C6H8ClNO2 (P-1): theory against experiment

### Volume
| source | value | notes |
|---|---|---|
| r2SCAN+rVV10 | 9.13 Å³/atom | calculated |
| lab | 9.67 Å³/atom | 200 K, diffraction |